Formula	Space group	Case	Functional	Result	experimental value
Zr3SiO8	I-42m	interstitial H atom	r²SCAN, against HSE06's band edges	donor ionization energy 1.50 eV; ionization energy of the deepest defect level, measured from the nearer band edge 1.50 eV; acceptor level position above E_v 4.15 eV; formation energy of H_i⁺ at the VBM relative to H2 gas -1.67 eV	-
Ba4PtSe3	Pm-3m	-	r²SCAN+rVV10	bulk modulus B 41 GPa	-
Ti2W3N6	P63/mcm	spin-paired calculation	r2SCAN	ΔH_f -1.06 eV atom⁻¹	-
c-boron nitride(110) surface	-	-	r2SCAN	ionisation energy 6.06 eV	-
Mg2TiO2N	I4/mmm	-	r²SCAN+rVV10	computed E_gap 0.00 eV	-
Sr15LaBiCr15O64	P-4	compare: mixture	RPBE	GGA-RPBE atomic volume 15.27 A^3/atom; formation energy computed using the RPBE functional -2.234 eV atom⁻¹	-
Tl2SrO4	Pnma	element: O, hole: whole	r²SCAN, with a whole hole	O K-edge energy at the first inflection point (full core hole) 529.7 eV; energy of the first absorption maximum at the oxygen K edge in the full-core-hole (FCH) approximation 530.4 eV; cross-section σ at the first oxygen K-edge NEXAFS peak with a full 1s hole 0.902 Mb; energy of the strongest O K-edge peak (full core hole) 535.3 eV	-
GaO	Aea2	-	HSE06	computed smallest direct band-gap energy E_g,dir 3.02 eV; computed band gap with SOC 3.02 eV	-
magnesium oxide	-	-	r2SCAN	mean atomic volume 9.3 A^3/atom	volume 9.33 Å³/atom (diffraction)
Nb12InSnSi4C6(11-21) surface	P-6	-	r2SCAN	γ_surf 2.04 J m⁻²	-
ZnGe2P2	I41/amd	-	r2SCAN	density ρ 4.40 g/cm3; energy relative to the most stable decomposition products 51 meV atom⁻¹; cohesive energy of the solid 3.38 eV atom⁻¹	-
TeSe4	Cc	-	r²SCAN+rVV10	mean atomic volume 32.3 A^3/atom	-